ZrMo2O8 (Pmn21): calculated and measured properties

Volume: calculated: r²SCANh 17.99 Å³/atom; r²SCAN+SOC 18.13 Å³/atom; SevenNet-0+D3(BJ) (machine-learned potential) 18.66 Å³/atom; PET-OMAD-S (machine-learned potential) 18.03 Å³/atom; PET-MAD-S 1.6 (machine-learned potential) 18.08 Å³/atom; r²SCAN+rVV10 17.9 Å³/atom; r²SCAN+D3(BJ)-ATM 18 Å³/atom; MACE-MPA-0 (machine-learned potential) 20.21 Å³/atom; HSE06 18.32 Å³/atom; r2SCAN 18.13 Å³/atom; PBEsol 18.01 Å³/atom | experiment: 17.87 Å³/atom (diffraction)